Computed values

formula  symmetry  case  measured  theory  volume [Å^3/atom]
NaCl  -  -  volume = 22.43 Å³/atom (298 K, diffraction)  PET-OMat-S (machine-learned potential)  23
IrCu2Al3  Fmm2  -  -  DFT-PBE  14
AlGaSc2O6  R3  -3% equibiaxial strain in (0001)  -  MACE-MPA-0 (machine-learned potential)  10
MnCoLaSi2  I-4m2  -  -  SevenNet-0 (machine-learned potential)  17